According to HSE, Cs3HgBr5 in I4/mcm has a calculated least direct gap of 3.55 eV.
According to HSEsol, BaCd2P2 in I4/mmm has a calculated least direct gap of 0.74 eV, a density of 5.88 g/cm³ and an energy above competing phases of 84 meV/atom. In experiments on BaCd2P2 (P-3m1), the band gap is 1.46 eV (powder, photoluminescence).